MACE-MPA-0+D3(BJ) (machine-learned potential) run on Sc₂GaAlO₆ in No. 146 (remark: without LO-TO splitting) finished: highest phonon wavenumber at q = 0 (without LO–TO splitting) = 677 cm-1
r2SCAN run on LiSrVO₄ (lithium strontium vanadate) in No. 63 finished: largest atomic spin magnetic moment = 0.000 μB
HSEsol run on MoSn₃S₈ in No. 166 (remark: not the ground state) finished: largest atomic spin magnetic moment = 1.288 μB
LDA run on SnIn2SiO6 in I4/m finished: atomic volume = 10.8 Å³/atom
PBEsol run on Sc₂AsPO₈ in No. 119 (remark: doubtful) finished: effective mass of electrons = 0.90 m_e
PBE run on PbGa in No. 119 finished: lattice constant a = 5.747 Å, cell length c = 3.233 Å, density = 8.613 g/cm³, mean nearest-neighbour distance = 2.985 Å
PBEsol run on InGa₂As₂Sb in No. 119 finished: elastic stiffness c44 = 40.69 GPa, Poisson's ratio (Voigt–Reuss–Hill average) = 0.268, H_V (empirical estimate) = 4.780 GPa, v_L (polycrystal) = 4.259 km/s, transverse wave speed c_T in a polycrystalline solid = 2.399 km/s, Debye temperature (elastic) = 266.6 K
PBEsol run on Zr₃GeO₈ in No. 12 finished: directionally averaged hole effective mass (harmonic mean) = 2.067 m_e
MACE-MPA-0 (machine-learned potential) run on CrMo₂CN₂ in No. 44 finished: E_form = -0.21 eV atom⁻¹
optB88-vdW run on NbPt₃S₆Se₂ in No. 10, -3% equibiaxial strain in (100), other strain components zero finished: average in-plane stress (σ_xx + σ_yy)/2 (tensile > 0) = -5.604 GPa
PBEsol run on Cs₂SnBrClI₄ in No. 107, +3% equibiaxial strain in (001), other strain components zero (remark: doubtful) finished: directionally averaged hole effective mass (harmonic mean) = 0.825 m_e
HSE06 run on CaMgFeH₆ in No. 216 finished: calculated bandgap energy = 4.06 eV
PBEsol run on In6GaBN8 in P-42m finished: atomic volume = 13.4 Å³/atom
PBE+U run on Li₄Mn₃GaO₈ in No. 5 finished: atomic volume = 9.5 Å³/atom
GW (G0W0@PBEsol) run on wurtzite InP in P63mc, +0.8% uniaxial strain along [1-100] finished: calculated direct band gap = 1.166 eV; vs expt.: InP (P63mc): band gap 1.42 eV (nanostructure, 300 K, photoluminescence)
PBE run on SnSSe, 2D sheet, uniaxial strain of +1.5% in the sheet plane, transverse to the shortest primitive vector finished: directionally averaged hole effective mass (harmonic mean) = 0.381 m_e, ΔE vs. the undeformed cell = 1.647 meV atom⁻¹, uniaxial stress (tension positive) = 0.867 N/m